Calculated properties

With a learned potential, harmonic, on a structure that the potential relaxed and DFT didn't, we obtain for Sc4PdZn3 (space group P4/mmm) a minimum optical mode frequency at Γ from a machine-learning force field (MLFF, imaginary modes negative) of 81 cm-1, an ω_max(Γ) (MLIP, no LO-TO splitting) of 247 cm-1, a lowest phonon frequency at cell-doubling wavevectors from a machine-learning potential (negative if imaginary) of 42 cm-1, a wavenumber of the largest imaginary mode from a machine-learned force field (written as negative, 0 if absent) of 0 cm-1, a maximum phonon frequency (machine-learning potential) of 266 cm-1 and an average vibrational frequency calculated with a machine-learned force field of 154 cm-1. Calculations on TiCu5 (space group F-43m) (element: Ti) with a learned potential, harmonic, on a structure that the potential relaxed and DFT didn't yield a minimum optical mode frequency at Γ from a machine-learning force field (MLFF, imaginary modes negative) of 66 cm-1, an ω_max(Γ) (MLIP, no LO-TO splitting) of 388 cm-1, a lowest phonon frequency at cell-doubling wavevectors from a machine-learning potential (negative if imaginary) of 62 cm-1, a wavenumber of the largest imaginary mode from a machine-learned force field (written as negative, 0 if absent) of 0 cm-1, a maximum phonon frequency (machine-learning potential) of 388 cm-1 and an average vibrational frequency calculated with a machine-learned force field of 170 cm-1. Calculations on Ca5Al9 (space group R-3m) (element: Al) with a learned potential, harmonic, on a structure that the potential relaxed and DFT didn't yield a minimum optical mode frequency at Γ from a machine-learning force field (MLFF, imaginary modes negative) of 91 cm-1, an ω_max(Γ) (MLIP, no LO-TO splitting) of 359 cm-1, a lowest phonon frequency at cell-doubling wavevectors from a machine-learning potential (negative if imaginary) of 45 cm-1, a wavenumber of the largest imaginary mode from a machine-learned force field (written as negative, 0 if absent) of 0 cm-1, a maximum phonon frequency (machine-learning potential) of 359 cm-1 and an average vibrational frequency calculated with a machine-learned force field of 196 cm-1. Calculations on Ba2MgWO6 (space group Fm-3m) (element: Mg) with a learned potential, harmonic, on a structure that the potential relaxed and DFT didn't yield a minimum optical mode frequency at Γ from a machine-learning force field (MLFF, imaginary modes negative) of 127 cm-1, an ω_max(Γ) (MLIP, no LO-TO splitting) of 823 cm-1, a lowest phonon frequency at cell-doubling wavevectors from a machine-learning potential (negative if imaginary) of 82 cm-1, a wavenumber of the largest imaginary mode from a machine-learned force field (written as negative, 0 if absent) of 0 cm-1, a maximum phonon frequency (machine-learning potential) of 823 cm-1 and an average vibrational frequency calculated with a machine-learned force field of 329 cm-1. In experiments on it, the highest zone-centre phonon is 807 cm⁻¹ (300 K, Raman spectroscopy).